DFT results

Q: What does PBE give for Fe2CsS2 [I4/mmm]?
A: The formation energy is -0.67 eV/atom.

Q: What does r²SCAN+rVV10 give for NaMgBi [P4/nmm]?
A: The shear modulus is 16 GPa and the Young's modulus is 41 GPa.

Task: estimate the r²SCAN+U result for MgNi2B2O6 [P2/m].
Answer: volume 9.2 Å³/atom

Task: estimate the HSE06 result for Li4ZrTiN4 [Pmm2].
Answer: magnetic moment 0.00 μB/atom

Task: estimate the r2SCAN result for Ni3LaN [Pm-3m].
Answer: formation energy -0.10 eV/atom

Q: What does r2SCAN give for SnRu6GdC2 [Fm-3m]?
A: The bulk modulus is 247 GPa.

Q: What does r2SCAN give for CoLi2Ge [F-43m] (spin-unpolarized)?
A: The computed band gap is 0.00 eV.

Task: estimate the PBE result for OsS2 [Pnnm].
Answer: volume 15.8 Å³/atom
In experiments on OsS2 (Pa-3), the volume is 14.79 Å³/atom (diffraction).

Q: What does r²SCAN+U give for TaCoO4 [I41md] (spin-unpolarized)?
A: The shear modulus is 121 GPa and the Young's modulus is 311 GPa.

Task: estimate the r²SCAN+rVV10 result for WTi2Li2OF14 [C2].
Answer: bulk modulus 24 GPa

Task: estimate the r2SCAN result for NaInSn [Pnma].
Answer: shear modulus 10 GPa and Young's modulus 27 GPa

Q: What does r2SCAN give for UO3 [Pmmm]?
A: The magnetic moment is 0.00 μB/atom.

Q: What does HSE06 give for monoclinic ZrO2 [P21/c]?
A: The computed least direct gap is 5.26 eV.
Measurements on ZrO2 (P21/c) find a smallest direct gap of 5.3 eV (monoclinic, electron energy loss spectroscopy).

Task: estimate the HSE06 result for TcMo2O8 [C2/m].
Answer: computed band gap 2.39 eV

Task: estimate the r2SCAN result for monoclinic Cu2SiS3.
Answer: density 4.00 g/cm³, energy above competing phases 6 meV/atom and cohesive energy 4.10 eV/atom
In the lab, it shows a density of 3.63 g/cm³ (low-temperature).

Task: estimate the r2SCAN result for SnPd2K2 [P-3m1].
Answer: volume 37.2 Å³/atom